Calculated properties

compound, space group, observed, theory, volume [Å^3/atom]
hexagonal diamond Sn, "P6₃/mmc, #194", "Sn (I41/amd): volume = 27.06 Å³/atom (298 K, diffraction)", AM05, 35.7